Simulation summary

PBE+D3(BJ) gives Mo2S3Se in P3m1, No. 156 (shear strain of +1.2% between the [11-20] and [0001] directions) a minimum optical phonon frequency ω_min at the Γ point (imaginary modes negative) of 34.31 1/cm.
DFT (LDA) gives Mg2CdSn5O8 in Pm, No. 6 a formation energy per atom of -1.57 eV per atom.
HSE06@PBE predicts that MgCd2Zn3O6 in Cm (at 5 GPa) has a calculated E_g (direct) of 2.163 eV.
DFT-PBE predicts that NdTiO2S in P4/mmm, No. 123 has a mass density of 5.602 g/cm3, a mean NN distance of 2.235 Å, an a-axis lattice constant of 3.972 Å, a length of lattice vector c of 4.812 Å and an average Nd-site bond length (12 nearest neighbors) of 3.016 Å.
PW91 predicts that PtNiGe2 in Pmn21, No. 31 (+3% uniaxial strain parallel to [001]) has an electronic density of states at the Fermi level N(E_F) of 0.376 states/eV per atom.
vdW-DF2 predicts that Cu3AsS4 in Pmn21, No. 31 (under biaxial strain of +0.75% in the (001) plane) has an elastic strain energy of 0.939 meV per atom and an average in-plane stress (tensile positive) of 0.894 GPa.
PET-OMat-S (machine-learned potential) predicts that HfZr6RuN8 in P2/m, No. 10 (remark: without LO-TO splitting) has a maximum zone-center phonon frequency (no LO-TO splitting) of 554 1/cm.
SevenNet-0 (machine-learned potential) gives SrAgSCl in P4/nmm a minimum optical phonon frequency ω_min at the Γ point (imaginary modes negative) of 25.27 1/cm.
DFT-PBE gives GeSiCSn in Pmm2, No. 25 (P = 16 GPa) a cell volume per atom of 16.1 Å^3/atom.
MACE-MPA-0 (machine-learned potential) gives Hg2Sn2SeTe3 in P4/mmm, No. 123 an isotropic shear modulus μ (Hill approximation) of 15.39 GPa, an E_Hill of 40.82 GPa, a stiffness matrix element C11 of 63.03 GPa, a stiffness matrix element C12 of 35.67 GPa, a stiffness matrix element C13 of 24.11 GPa and a stiffness matrix element C33 of 59.61 GPa.
PET-OMat-S (machine-learned potential) predicts that HfO2 in Pca21, No. 29 has an isotropic shear modulus μ (Hill approximation) of 109.3 GPa, an E_Hill of 278.6 GPa, a VRH Poisson's ratio of 0.274, a longitudinal sound speed in the polycrystalline material of 5.824 km/s, a transverse wave speed c_T in a polycrystalline solid of 3.248 km/s and an elastic-constant Debye temperature T_D of 480.6 K. Measurements on HfO2 (P21/c) find a shear modulus of 109.2 GPa (powder, sonic resonance at room temperature) and a Debye temperature of 484 K (polycrystal, from elastic constants, from sonic-resonance elastic moduli). Measurements on HfO2 (monoclinic, P21/c) find a Young's modulus of 240 GPa (298 K). Measurements on HfO2 (phase not stated) find a Poisson's ratio of 0.2.
PET-OMat-S+D3(BJ) (machine-learned potential) predicts that Mo4SSe5Te2 in P3m1, No. 156 has a cell volume per atom of 20.5 Å^3/atom.
PW91 gives rock-salt HfN in Fm-3m, No. 225 a formation energy per atom of -1.80 eV per atom. Measurements on it find a formation enthalpy of -369.4 kJ/mol (NaCl type).
PBEsol+D3(BJ) gives PbMgS2 in R-3m a cell volume per atom of 20.7 Å^3/atom.
EAM (force field) gives fcc Ta (remark: doubtful: the cell is unstable against strain in DFT) a stiffness matrix element C11 of 71.28 GPa, a stiffness matrix element C12 of 148.3 GPa and a stiffness matrix element C44 of 69.46 GPa.
DFT-PBEsol gives Ru2SnSeS2 in Pc (+2% uniaxial strain along [010]) an a-axis lattice constant of 6.092 Å, a lattice parameter b of 6.142 Å, a length of lattice vector c of 6.078 Å, a mass density of 7.302 g/cm3, a mean NN distance of 2.363 Å and a shortest bond length from S to its first coordination sphere of 2.260 Å.
DFT-PBEsol predicts that a 2D sheet of WMoS4 (-0.75% in-plane biaxial strain) has an ionisation energy of 5.82 eV.
DFT-PBEsol predicts that AlGa3Bi4 in P-43m (on the lattice of AlGa3Sb4) (remark: doubtful) has a DOS within ~0.2 eV of E_F of 0.041 states/eV per atom.
WC gives a sheet of NiO a DOS within ~0.4 eV of E_F of 0.864 states/eV per atom, a spin polarisation in the vicinity of the Fermi level of -36.68 % and a largest single-site spin moment (m_max) of 0.810 μ_B.
SevenNet-0 (machine-learned potential) predicts that Sr2HfFeO6 in Fm-3m (remark: without LO-TO splitting) has a maximum zone-center phonon frequency (no LO-TO splitting) of 679 1/cm.
r2SCAN+D3(BJ) gives α-PbO2-type GeO2 in Pbcn a minimum optical phonon frequency ω_min at the Γ point (imaginary modes negative) of 201.2 1/cm, a relative permittivity ε_r (electronic contribution, averaged over directions) of 4.077 and a n_∞ (orientational average) of 2.019. Measurements on GeO2 (P42/mnm) find an electronic permittivity of 4.1 (in the basal plane). Measurements on GeO2 (quartz, P3121) find a refractive index of 1.735.
DFT-r2SCAN predicts that GeSi11 in C2, No. 5 (remark: doubtful) has an average electron effective mass of 0.28 m_0.
SevenNet-l3i5+D3(BJ) (machine-learned potential) gives Zn2HfPbO6 in R3, No. 146 (remark: without LO-TO splitting) a maximum zone-center phonon frequency (no LO-TO splitting) of 676 1/cm.
DFT-r2SCAN predicts that LiPt in Pm-3m, No. 221 has a cell volume per atom of 12.7 Å^3/atom. Measurements on LiPt (P-6m2) find a volume of 13.62 Å³/atom (diffraction).